Calculated properties

With rVV10, we obtain for HfMoS3Te in P3m1 (at a pressure of 2 GPa) a volume of 21.0 Å³/atom.
With PBEsol, we obtain for fluorite-type strontium chloride in Fm-3m a volume of 27.5 Å³/atom. In the lab, it shows a volume of 28.30 Å³/atom (diffraction).
With GFN1-xTB (tight binding), we obtain for InAl3P2As2 in Amm2 (+2.4% uniaxial strain along [100]) a volume of 22.8 Å³/atom.
With HSE06, we obtain for SiGe in Imm2 (biaxial ε∥ = -0.8%, (001) plane) a volume of 22.3 Å³/atom.
With MACE-MPA-0 (machine-learned potential), we obtain for Pd2Si (palladium silicide) in R-3m a volume of 15.1 Å³/atom. In the lab, Pd2Si (P-62m) shows a volume of 13.94 Å³/atom (diffraction).
With HSE06, we obtain for W2Co3Al in Cmmm (biaxial ε∥ = -3.6%, (001) plane) a volume of 11.7 Å³/atom.
Calculations on ZnSc2ZrN4 in I-4 with vdW-DF3-opt1 yield a volume of 13.9 Å³/atom.
Calculations on TaRhPdAg in Pmmm with HSE12 yield a volume of 15.5 Å³/atom.
Calculations on Hf2SnGeO8 in Cmm2 with revPBE0 yield a volume of 11.7 Å³/atom.
With HSE06, we obtain for NbPd2 in Immm a volume of 15.4 Å³/atom.
Calculations on TaNb5S6 in P-31m with HISS yield a volume of 15.1 Å³/atom.
Calculations on In2Al2N3Sb in Cm with HSE06 yield a volume of 16.9 Å³/atom.
With r2SCAN+D3(BJ), we obtain for MgBr2 (magnesium bromide) in R-3m a volume of 26.6 Å³/atom.
With PBEsol, we obtain for NbCo2Zn in Fm-3m (biaxial ε∥ = +2.4%, (001) plane) a volume of 12.6 Å³/atom.
Calculations on Cs2KMoBrF5 in I4mm with HSE06 yield a volume of 24.4 Å³/atom.
With PET-MAD-S 1.6 (machine-learned potential), we obtain for In2GaN3 in Cmc21 a volume of 14.0 Å³/atom.
With LDA, we obtain for C3IN in P21/m (at a pressure of 6 GPa) a volume of 15.0 Å³/atom.
With PBEsol, we obtain for YCoIn2 in Cmcm a volume of 19.9 Å³/atom.
Calculations on BaSrV2O7 in C2 with vdW-DF2 yield a volume of 18.4 Å³/atom.
With r2SCAN, we obtain for AgGeSiP3 in Cm a volume of 20.1 Å³/atom.
With PBEsol, we obtain for TiCuIn in P63/mmc a volume of 16.2 Å³/atom.
Calculations on In3Se2S2 in C2/m (biaxial ε∥ = -4.5%, (001) plane) with PBEsol yield a volume of 22.1 Å³/atom.
Calculations on Ca2In4SO7 in R3m with PBEsol yield a volume of 15.0 Å³/atom.
Calculations on CsK2AsO4 in I-42m with MACE-MPA-0 (machine-learned potential) yield a volume of 21.4 Å³/atom.